DFT results

Compound & Space group & System & Method & Computed band gap [eV] & experiment \\
\hline
monoclinic VTaO$_5$ (010) surface & No. 11 & thickness t = 5.6 Å & LDA+U & 2.14 & - \\
SnO$_2$ (stannic oxide) & - & thin (001)-oriented layer, t ≈ 8 Å, outermost O atoms replaced with S & HSE06+D3(BJ) & 1.73 & - \\
AlN & - & (001) film, about 8 Å thick, with In for the outermost Al & r2SCAN & 0.33 & - \\
orthorhombic TiSi (titanium monosilicide) & No. 65 & (010) face, thickness t = 16.4 Å & WC & 0.00 & bulk TiSi (Pnma): band gap = 0 eV (metallic, no gap) \\
3R-tungsten disulphide & No. 160 & - & PBE & 0.93 & optical gap = 2.07 eV (3R) \\
hexagonal Ni$_2$AsBi & No. 187 & - & PBE+rVV10L & 0.00 & - \\
cubic HgCo$_2$Ti & No. 225 & - & LDA & 0.00 & - \\
orthorhombic In$_3$PAsSb & No. 44 & - & HSE06 & 0.43 & - \\
tetragonal Bi$_2$OSe$_2$ (100) surface & No. 129 & thickness t = 8.1 Å & r2SCAN & 1.01 & - \\
hexagonal-diamond germanium (0001) surface & No. 194 & film thickness: 13.4 Å, termination: H & HSE06 & 0.62 & - \\
hexagonal TaP (tantalum phosphide) & No. 187 & (11-20) face, thickness t = 10.0 Å & LDA & 0.00 & bulk TaP (I41md): band gap = 0 eV (metallic, no gap) \\
orthorhombic Mo$_2$W (100) surface & No. 69 & thickness t = 6.3 Å & PBE & 0.00 & - \\
Zn2SSe & R3m & - & GLLB-SC & 2.44 & - \\
PtNiGe2 & Pmn21 & (100) surface, 5.4 Å film & optB86b-vdW & 0.00 & - \\
beta-RuP4 & P-1 & (001) surface, 18.8 Å film & HSE06@PBE & 1.15 & bulk RuP4 (h, triclinic, P-1): band gap = 0.64 eV (powder, 400 to 550 K, thermal gap, twice the resistivity activation energy, resistivity vs temperature) \\
C1b PtMnSb (110) surface & - & thickness t = 6.6 Å & r2SCAN+rVV10 & 0.00 & - \\